DFT results

trigonal Sr₅Bi₂Te₂S₆ (P3̄m1) / hybrid DFT (HSE06) / computed least direct gap 1.60 eV
orthorhombic LiGeIrO₄ (Imma) / DFT (PBEsol) / volume 11 Å³/atom
orthorhombic AgBiSn₂Se₄ (Cmmm) / r2SCAN+rVV10 / volume 26 Å³/atom
HoSeF (P4/nmm), compare: structure / DFT-LDA (remark: 4f levels left out) / volume in LDA 16.25 Å³ per atom / formation energy in LDA -3.065 eV per atom
monoclinic Na₂NiTe₂ (C2/m) / r2SCAN+rVV10 / net magnetic moment 0.0 μB/atom
orthorhombic CrOsO₄ (Pnc2) / r2SCAN+U / lead of parallel spins over the best other order -166 meV per magnetic atom
tetragonal BaF₂ (P4/nmm) / DFT (PBE) / net magnetic moment 0.0 μB/atom
cubic KSbF₆ / DFT (r2SCAN) / volume 16 Å³/atom
tetragonal BiAu₂Br₅ (I4/m) / r2SCAN+D4 / volume 32 Å³/atom
rhombohedral Li₂Ni₃I₂O₁₂ (R3̄) / DFT (r2SCAN) / volume 10 Å³/atom
orthorhombic NaOH (Pnma) / DFT (PBE) / bulk modulus 20 GPa
rhombohedral PbPtBr₆ (R3̄) / hybrid DFT (HSE06) / computed band gap 2.1 eV
orthorhombic AlOF (Pmmn) / rev-vdW-DF2 / volume 10 Å³/atom
rhombohedral LuSn₂NbO₆ (R3m) / GW (G₀W₀@r2SCAN) / computed band gap 4.0 eV
tetragonal LiReO₄ (I4₁/a) / DFT (r2SCAN) / net magnetic moment 0.0 μB/atom
LuVGe (P4/nmm) / DFT (r2SCAN) / volume 18 Å³/atom
triclinic NaMn₃O₆ (P1) / DFT (PBE) / largest atomic moment 3.63 μB / magnetisation 0.52 T / lead of parallel spins over the best other order -54.7 meV per magnetic atom
monoclinic BaS₂ (C2/c) / r2SCAN+rVV10 / volume 29 Å³/atom; vs measured: volume = 29.04 Å³/atom (diffraction)
monoclinic NaHP₂O₆ (Cc) / DFT (r2SCAN) / volume 13 Å³/atom
rhombohedral Li₇Si₂B₂ (R3̄m) / DFT (PBE) / net magnetic moment 0.0 μB/atom
orthorhombic Mo₂CrSi₆ (Fmmm) / DFT (r2SCAN) / volume 13 Å³/atom
NbI3F2 (P21/m) / r2SCAN+D4 / formation energy -1.6 eV/atom
SrP2O6 (C2221) / DFT (r2SCAN) / computed band gap 6.1 eV; vs measured: SrP2O6 (amorphous): optical gap = 6.8 eV (VUV transmission edge)
tetragonal ThFe₂P₂ (P4/nmm), NM calculation / DFT (r2SCAN) / density 9.22 g/cm³ / cohesive energy 5.17 eV/atom / states at Fermi level 0.811 per eV per atom